Calculated properties

formula; symmetry; system; lab value; functional; remark; atomic volume [Å³/atom]
Sc₅BiSe₄; Immm, No. 71; -1% equibiaxial strain in (001); -; DFT (r2SCAN); -; 21
Rb2MgIBr3; Immm; at 6 GPa; -; hybrid DFT (HSE06); -; 31
NbW₇; P4/mmm, No. 123; at a pressure of 8 GPa; -; hybrid DFT (HSE06); -; 16
LaCoGa₅; P4/mmm, No. 123; -; -; PET-OMat-S (machine-learned potential); -; 19
Mg4Hg2STe5; P3m1; at 3 GPa; -; DFT (r2SCAN); -; 25
Sc₃IrZn₂; I4/mmm, No. 139; +2% equibiaxial strain in (001); -; PET-OMat-S (machine-learned potential); -; 18
K₅H₄F; R-3m, No. 166; -; -; DFT (PBEsol); -; 21
Ba₂CdF₆; I4/mmm, No. 139; -; -; DFT (PBEsol); -; 16
BaAl₄; I4/mmm, No. 139; +0.75% equibiaxial strain in (001); -; DFT (r2SCAN); -; 24
SrTiNiAs2; C2; -; -; DFT (r2SCAN); -; 20
Zr₃TaPt₄Pd₈; I4/mmm, No. 139; -; -; EAM (force field); -; 17
GaAlN₂; C2/m, No. 12; -; -; DFT (r2SCAN); -; 12
Sn5SSe5Te4; P3m1; -; -; r2SCAN+D3(BJ); -; 28
Ca₂MgRhO₆; R-3, No. 148; -; -; DFT (PBEsol); "not the ground state; doubtful"; 11
Sc₃Pt₄Zn₂; C2/m, No. 12; -; -; vdW-DF; -; 18
ZrSn3S6Te2; P3m1; -; -; r2SCAN+D3(BJ); -; 25
Ti₃MoSi₂; P-3m1, No. 164; -; -; PET-OMat-S (machine-learned potential); -; 15
Sr₂SnAs₂; Immm, No. 71; -; -; PET-OMAD-S (machine-learned potential); -; 27
La3YSc2O9; P3m1; -; -; MACE-MPA-0 (machine-learned potential); -; 14
Ag₃Pd₃InSb; Imm2, No. 44; -1.2% equibiaxial strain in (010); -; DFT (r2SCAN); -; 17
Cr3Ni5; Cmmm; -; -; PET-OMat-S (machine-learned potential); -; 11
CdGeTeO₆; P312, No. 149; -; -; hybrid DFT (HSE06); -; 12
AgZn5; Cmmm; -1.5% uniaxial strain along [010]; -; DFT (r2SCAN); -; 15
BiSbO₄ (bismuth antimonate); Cmmm, No. 65; -; BiSbO4 (C2/c): volume 12.86 Å³/atom (293 K, diffraction); DFT (PBEsol); -; 14
Sc3Sn; Pm-3m; -; -; SCAN; -; 23
hexagonal-diamond germanium; P6₃/mmc, No. 194; +4.5% equibiaxial strain in (11-20); unstrained Ge (Fd-3m): volume 22.63 Å³/atom (298 K, diffraction); DFT (PBEsol); -; 24
PtNi₇; P-6m2, No. 187; -; -; EAM (force field); -; 11
C3H9ClSi; P21/m; at 1.5 GPa; C3H9ClSi (P21/m) at ambient pressure: volume 11.72 Å³/atom (157 K, diffraction); r2SCAN+rVV10; -; 9
L21 TaCo₂Al; -; +2% equibiaxial strain in (110); -; MACE-MPA-0 (machine-learned potential); -; 13
MgHg3Se3Te; Amm2; -; -; DFT (PBEsol); -; 30
PdGa₂F₈; C2/m, No. 12; -; -; r2SCAN+rVV10; -; 11
CS₂ (carbon disulphide); Cmce, No. 64; +4.5% equibiaxial strain in (010); -; DFT-LDA; doubtful: it relaxed to a cell whose proportions differ from the given one's by over 8%; 23